Simulation summary

Calculations on Ni2 Pd1 (#194) (at 5 GPa) with DFT (PBEsol) yield a volume of 11.9 Å³ per atom.
Calculations on Ge2 Sc2 Te5 (#164) ((0001) plane strained biaxially by -2.4%) with rev-vdW-DF2 yield a calculated smallest direct gap of 0.779 eV.
Calculations on Al2NP (P-6m2) with r2SCAN+rVV10 yield a calculated band gap of 0.80 eV.
With PET-OMat-S (machine-learned potential), we obtain for delta2-MoN a bulk modulus of 324 GPa. When MoN (P63mc) is measured, the bulk modulus is 345 GPa (powder, synchrotron X-ray diffraction in a diamond anvil cell).
Calculations on Au1 Co1 Fe3 Pd1 (#38) with EAM (force field) yield a bulk modulus of 157 GPa.
With PET-OMat-S (machine-learned potential), we obtain for Ag1 Au4 Cu1 Sn6 (#156) a volume of 23.2 Å³ per atom.
Calculations on tetragonal K2SnBr6 (P4/mnc) with MACE-MPA-0 (machine-learned potential) yield a formation energy of -1.36 eV per atom. Measurements on K2SnBr6 (phase not stated) find a formation enthalpy of -1218 kJ/mol (298 K).
With PBEsol+SOC, we obtain for Ni1 Pt1 S2 (#47) a density of states within about 0.2 eV of the Fermi level of 0.194 states/eV per atom.